First-principles data

Calculations on Ga2Zn2MgSr (space group P-3m1, No. 164) with PBEsol yield a N(E) within ~0.2 eV of EF of 0.374 states/eV per atom, an isotropic shear modulus μ (Hill approximation) of 31.56 GPa, a modulus of elasticity (Hill average) of 79.30 GPa, an elastic constant C11 of 121.8 GPa, an elastic constant C12 of 39.98 GPa and an elastic constant C13 of 25.97 GPa.

With r²SCAN, we obtain for AuY2Mg (space group P4/mmm, No. 123) a N(E) within ~0.2 eV of EF of 0.747 states/eV per atom, an avg. Fermi velocity vF of 4.093 10⁵ m/s, an intraband plasma frequency ωp (isotropic average) of 4.033 eV, an intraband plasma frequency ωp (E ∥ ab) of 4.304 eV, a Drude plasma energy ħω_p along the c axis of 3.428 eV and a ρ × λ (directional average) of 14.13 10⁻¹⁶ Ω m².

With PBEsol, we obtain for AlV3 (space group P4/mmm, No. 123) (-2.4% biaxial strain in the (100) plane, other dimensions held) a N(E) within ~0.2 eV of EF of 0.725 states/eV per atom, an avg. Fermi velocity vF of 2.861 10⁵ m/s, an elastic strain energy of 19.34 meV per atom and a half-trace of the in-plane stress tensor (compression negative) of -10.06 GPa.

Calculations on La2Rh2Ag (space group P2/m) (+2.4% biaxial strain in the (001) plane, other dimensions held) with r2SCAN+SOC yield a N(E) within ~0.2 eV of EF of 0.542 states/eV per atom.

Experimentally, Pt3V (phase not stated) has an ordered moment of 1 μB (for V, 1.7 K, atomically ordered). With rSCAN, we obtain for L12 Pt3V a N(E) within ~0.2 eV of EF of 0.976 states/eV per atom, an avg. Fermi velocity vF of 3.092 10⁵ m/s, a spin polarization near the Fermi level of 65.79 % and a largest local magnetic moment (spin contribution) of 1.871 μB.

Calculations on Ni4YSi (space group Cmmm, No. 65) (on the lattice of YNi4Al) with r2SCAN+rVV10 yield a N(E) within ~0.2 eV of EF of 0.626 states/eV per atom.

Calculations on TaMoCo4 (space group F-43m) (on the lattice of HfMoCo4) with r²SCAN yield a N(E) within ~0.2 eV of EF of 0.860 states/eV per atom, a spin polarization near the Fermi level of 0.67 %, a largest local magnetic moment (spin contribution) of 1.747 μB, an intraband plasma frequency ωp (isotropic average) of 3.368 eV and a ρ × λ (directional average) of 13.01 10⁻¹⁶ Ω m².

With LDA, we obtain for B2 TiRu (space group Pm-3m) a N(E) within ~0.2 eV of EF of 0.264 states/eV per atom and an avg. Fermi velocity vF of 7.482 10⁵ m/s.

Calculations on InZnRh2 (space group P4/mmm, No. 123) with PBEsol yield a N(E) within ~0.2 eV of EF of 0.324 states/eV per atom, an avg. Fermi velocity vF of 6.064 10⁵ m/s, an isotropic shear modulus μ (Hill approximation) of 82.23 GPa, a modulus of elasticity (Hill average) of 215.3 GPa, an elastic constant C11 of 261.4 GPa and an elastic constant C12 of 148.0 GPa.

With r²SCAN, we obtain for PbSiGe6 (space group I-4) (+1% biaxial strain in the (001) plane) a N(E) within ~0.2 eV of EF of 0.012 states/eV per atom, an elastic strain energy of 1.783 meV per atom and a half-trace of the in-plane stress tensor (compression negative) of 1.156 GPa.

Calculations on SnNa2As2 (space group P-3m1, No. 164) with r²SCAN yield a N(E) within ~0.2 eV of EF of 0.223 states/eV per atom.

Calculations on ScYCTe (space group P-3m1, No. 164) (on the lattice of YScCSe) with r²SCAN yield a N(E) within ~0.2 eV of EF of 0.124 states/eV per atom.

Calculations on PtRu3 (space group Pm-3m, No. 221) (on the lattice of Fe3Pt) with r2SCAN+rVV10 yield a N(E) within ~0.2 eV of EF of 0.865 states/eV per atom and an avg. Fermi velocity vF of 6.955 10⁵ m/s.

With LDA, we obtain for IrB (space group Cmcm, No. 63) (on the lattice of NiB) a N(E) within ~0.2 eV of EF of 0.280 states/eV per atom and an avg. Fermi velocity vF of 6.168 10⁵ m/s.

With r2SCAN+D3(BJ), we obtain for Al2LaB2 (space group P-3m1, No. 164) a N(E) within ~0.2 eV of EF of 0.463 states/eV per atom.

Calculations on Al4FeMn3 (space group P4/mmm, No. 123) (+3% biaxial strain in the (110) plane, other dimensions held) with r²SCAN (remark: doubtful: the cell isn't fully relaxed) yield a N(E) within ~0.2 eV of EF of 0.739 states/eV per atom, a spin polarization near the Fermi level of -34.57 %, a largest local magnetic moment (spin contribution) of 3.203 μB, an elastic strain energy of 33.45 meV per atom and a half-trace of the in-plane stress tensor (compression negative) of 3.226 GPa.

Calculations on HfNi2Si2 (space group I4/mmm) (at 5 GPa) with r²SCAN yield a N(E) within ~0.2 eV of EF of 0.492 states/eV per atom.

Calculations on CrHf5 (space group Cmmm, No. 65) with LDA yield a N(E) within ~0.2 eV of EF of 1.203 states/eV per atom.

With OFR2, we obtain for PtIr3 (space group Cmmm) a N(E) within ~0.2 eV of EF of 1.197 states/eV per atom and an avg. Fermi velocity vF of 4.601 10⁵ m/s.

Calculations on TiZn2Si (space group P4/mmm) with r2SCAN+D3(BJ)-ATM yield a N(E) within ~0.2 eV of EF of 0.272 states/eV per atom, an avg. Fermi velocity vF of 6.673 10⁵ m/s, an intraband plasma frequency ωp (isotropic average) of 5.218 eV, an intraband plasma frequency ωp (E ∥ ab) of 5.556 eV, a Drude plasma energy ħω_p along the c axis of 4.465 eV and a ρ × λ (directional average) of 14.70 10⁻¹⁶ Ω m².

When ZrN (Fm-3m) is measured, the plasma energy is 8.08 eV (film, Drude-Lorentz fit to a published dielectric function) and the plasma energy is 7.66 eV (film, 295 K, Drude-Lorentz fit to published optical spectra). With PBEsol, we obtain for rock-salt ZrN (-1.2% uniaxial strain along [001]) a N(E) within ~0.2 eV of EF of 0.323 states/eV per atom, an avg. Fermi velocity vF of 10.34 10⁵ m/s, an intraband plasma frequency ωp (isotropic average) of 8.949 eV, an intraband plasma frequency ωp (E ∥ ab) of 8.929 eV, a Drude plasma energy ħω_p along the c axis of 8.991 eV and a ρ × λ (directional average) of 6.591 10⁻¹⁶ Ω m².

Calculations on B3AlP3As (space group Amm2, No. 38) (at 4.5 GPa) with OFR2 yield a N(E) within ~0.2 eV of EF of 0.031 states/eV per atom.

Calculations on MgCo2In (space group Fm-3m) with PBEsol yield a N(E) within ~0.2 eV of EF of 0.945 states/eV per atom, an avg. Fermi velocity vF of 2.668 10⁵ m/s, an isotropic shear modulus μ (Hill approximation) of 77.17 GPa, a modulus of elasticity (Hill average) of 194.5 GPa, an elastic constant C11 of 198.9 GPa and an elastic constant C12 of 103.5 GPa.

With rev-vdW-DF2, we obtain for Zn2Pt2IrNiTa2 (space group C222, No. 21) (-1.6% biaxial strain in the (001) plane) a N(E) within ~0.2 eV of EF of 0.609 states/eV per atom.